Simulation summary

RbKBr2 [Fm-3m] by PBEsol, harmonic => PBEsol frequency of the lowest zone-center optical mode (imaginary given as negative) 80 1/cm, ω_max(Γ) (PBEsol, no NAC) 88 1/cm, lowest phonon frequency at cell-doubling q-points (PBEsol, negative if imaginary) 45 1/cm, GGA-PBEsol frequency of the leading phonon instability (negative, 0 if absent) 0 1/cm, highest phonon frequency calculated with PBEsol 136 1/cm, centroid of the PBEsol phonon density of states 75 1/cm
tetragonal FeLaSn2 [P4/nmm] by r2SCAN => largest local moment 2.97 μB, magnetization 0.00 T, magnitude of the spin polarisation P at the Fermi energy 0.0 %, energy advantage of parallel spin alignment over the best alternative arrangement -102 meV per magnetic atom
hexagonal BiMn2Sb [P-6m2] by r²SCAN with spin-orbit coupling in second variation => r2SCAN m_orb at the site with the largest local moment 0.042 μB
monoclinic Mn4O5Sr [C2] by r²SCAN+U => largest local moment 4.01 μB, magnetization 0.41 T, energy advantage of parallel spin alignment over the best alternative arrangement -132 meV per magnetic atom
MnZnGa [I4mm] by r2SCAN => net spin moment 0.00 μ_B/atom
α-MgO4S by DD-RSH-CAM => calculated bandgap energy 10.70 eV
A7 P [R-3m] by optB86b-vdW => average volume per atom 16.1 Å³/atom [measured: P (Cmce): volume 19.03 Å³/atom (293 K, diffraction)]
hexagonal K2O3Te [P63] by PBE => ρ_calc 3.31 g/cm³, energy relative to competing phases 23 meV/atom, cohesive energy per atom 3.73 eV atom⁻¹
NaSbSe2 [Fdd2] by HSE06 => calculated direct gap Eg^dir 1.50 eV [measured: NaSbSe2 (Fm-3m): band gap 1.3 eV (298 K, approximate)]
MgMnFeOsO6 [R3] by r2SCAN => E_form -1.83 eV atom⁻¹
KHP2O6 [P1] by r2SCAN => ρ_calc 2.37 g/cm³, cohesive energy per atom 4.88 eV atom⁻¹
tetragonal AlPt2Zn [I4/mmm] by r2SCAN => E_form -0.85 eV atom⁻¹